rhombohedral Al6GaP4As3 (space group No. 160), neutral missing As atom (site 1 of 3), 42-atom simulation cell; SOGGA (remark: doubtful: the moment doesn't fit the electron count, so bands are partly filled on this k-mesh); calculated max. energy gap near EF: 0.625 eV; calculated energy separation between the highest filled and lowest empty states: 0.000 eV
orthorhombic AlPd5Mg2 (space group No. 55), (100) facet, film 13.5 angstroms in thickness; HSE06 hybrid DFT (remark: doubtful: it includes the strain energy of another functional's geometry); surface energy per unit area: 1.52 J/m^2
trigonal NbZr4HfN6 (space group No. 156), neutral missing Zr atom (site 3 of 4), supercell size: 36 atoms, reference: pure elements; HSE06 hybrid DFT (remark: doubtful: it includes the strain energy of another functional's geometry); defect formation energy: 2.19 eV
4H-SiC (space group P63mc), neutral Ag interstitial, 72-atom cell; r2SCAN meta-GGA; maximum host-atom displacement: 0.190 Å
monoclinic Sn3Se4 (space group No. 12); MACE-MPA-0 (machine-learned potential); volume per atom: 29.3 Å3/atom
rutile-type IrO2, Zr substitutional on Ir, 1 in every 8 substituted; HSE06 hybrid DFT; ΔE_sub: -7.22 eV
rhombohedral MoWTa2O11 (space group No. 160); HISS; calculated Eg^dir: 4.905 eV
L21 InPd2Sc, (110) facet, film 4.6 angstroms in thickness; DFT (PBEsol); surface energy per unit area: 1.27 J/m^2
triclinic PtBa6As2 (space group No. 2), Pd substitutional on Pt, 1 in every 4 substituted; DFT (PBEsol); density of electronic states g(E) within roughly 0.4 eV on either side of the Fermi level: 0.776 states/eV per atom
orthorhombic AlGaCu2O4 (space group No. 51), neutral Ga on the Cu site (site 2 of 2), 32-atom simulation cell; GW (G0W0 from PBE); calculated max. energy gap near EF: 0.887 eV; calculated energy separation between the highest filled and lowest empty states: 0.887 eV [experiment: undoped CuAl0.5Ga0.5O2 (alloy, R-3m): band gap 2.84 eV (optical absorption)]
tetragonal MoW2Ta (space group No. 99), (110) facet, film 6.7 angstroms in thickness; WC; density of electronic states g(E) within roughly 0.2 eV on either side of the Fermi level: 1.004 states/eV per atom
TiMo2Al8 (space group Cm), neutral Al vacancy (site 8 of 8), 33-atom cell; HSE06 hybrid DFT; density of electronic states g(E) within roughly 0.4 eV on either side of the Fermi level: 0.259 states/eV per atom
Mo5B2P (space group Fmmm), Se substituting for P, 1 in 4; vdW-DF3-opt1; density of electronic states g(E) within roughly 0.4 eV on either side of the Fermi level: 0.667 states/eV per atom
tetragonal Zr5C2N3 (space group No. 139), neutral missing N atom (site 2 of 2), 50-atom simulation cell; BEEF-vdW; density of electronic states g(E) within roughly 0.4 eV on either side of the Fermi level: 0.293 states/eV per atom
VSn3Se8 (space group P-3m1); MACE-MPA-0 (machine-learned potential) (remark: doubtful: it includes the strain energy of another functional's geometry); formation enthalpy: -0.39 eV atom⁻¹
tetragonal Al3Mn4Ta (space group No. 123), (110) facet, film 8.5 angstroms in thickness; HSE06 hybrid DFT; vacuum work function: 4.48 eV
L12 Ir3Ti, Ta substitutional on Ti, 1 in every 8 substituted; r2SCAN meta-GGA; density of electronic states g(E) within roughly 0.4 eV on either side of the Fermi level: 0.661 states/eV per atom
tetragonal AlPt5Mg4 (space group No. 123), neutral Mg on the Al site, supercell size: 40 atoms, reference: pure elements; r2SCAN meta-GGA; defect formation energy: 0.33 eV
orthorhombic Zn7AuY2 (space group No. 21); HISS; density of electronic states g(E) within roughly 0.4 eV on either side of the Fermi level: 0.426 states/eV per atom
tetragonal TiMg2O4 (space group No. 91), Ga substitutional on Mg (6-fold site), 1 in every 8 substituted; mTASK; total spin moment ms of the cell: 1 μB; max. atomic spin moment ms: 0.347 μB
tetragonal Au2ScY2 (space group No. 127), (100) facet, film 11.9 angstroms in thickness; HSE06 hybrid DFT; vacuum work function: 3.23 eV
tetragonal spinel GeCu2O4; DFT (PBEsol) (remark: doubtful: it relaxed to a cell whose proportions differ from the given one's by over 8%); max. atomic spin moment ms: 0.549 μB [experiment: ordered moment 0.89 μB (for Cu, 2 K, neutron powder diffraction)]
SnGeSb4Te8 (space group Pm), neutral Sb vacancy (site 3 of 4), 28-atom cell; r2SCAN+rVV10; mean outward displacement of first-shell atoms from the defect site: -0.021 Å; maximum host-atom displacement: 0.220 Å
tetragonal Ni6FeGe (space group No. 123), Pt substitutional on Fe, 1 in every 4 substituted; optB86b-vdW; density of electronic states g(E) within roughly 0.4 eV on either side of the Fermi level: 0.996 states/eV per atom; degree of spin polarisation around EF: -30.34 %; total spin moment ms of the cell: 16.95 μB; max. atomic spin moment ms: 2.871 μB
monoclinic RuZrSi (space group No. 9), neutral missing Si atom (next to 6 Ru and 3 Zr), supercell size: 36 atoms, reference: pure elements; DFT (PBEsol); defect formation energy: 3.27 eV
Sc2TiVO6 (space group R3); DFT (PBEsol) (remark: not the ground state); calculated max. energy gap near EF: 0.227 eV; calculated energy separation between the highest filled and lowest empty states: 0.227 eV
monoclinic W2Zr13Hf3P18 (space group No. 5), two solute atoms far from each other; r2SCAN meta-GGA (remark: doubtful: the cell, or its vacuum, may be too small for this result); energy of the pair relative to the two isolated defects: 0.169 eV
tetragonal CrNb2TaN2 (space group No. 129); r2SCAN meta-GGA; lattice parameter a: 3.072 Å; c-axis length: 15.47 Å; mass per unit volume: 10.16 g/cm^3; average nearest-neighbor distance ⟨dNN⟩: 2.140 Å; minimum distance between any two atoms: 2.009 Å
MgSiO3 post-perovskite (space group Cmcm), Ni substituting for Mg, 1 in 10; DFT (PBEsol); total spin moment ms of the cell: 2 μB; max. atomic spin moment ms: 1.505 μB
brucite-type H2CoO2; rev-vdW-DF2; formation enthalpy: -0.86 eV atom⁻¹ [experiment: formation enthalpy -129.3 kcal/mol (298 K)]
Ca2Pd2Bi, (100) film, about 8 Å thick (on the ordered crystal's own axes), with Ba for the outermost Ca; HSE06 hybrid DFT; vacuum work function: 1.94 eV
triclinic Fe2PbP4O14 (space group No. 2), N substitutional on O (site 1 of 7), 1 in every 28 substituted; DFT (PBEsol) (remark: not the ground state); calculated max. energy gap near EF: 0.535 eV; calculated energy separation between the highest filled and lowest empty states: 0.535 eV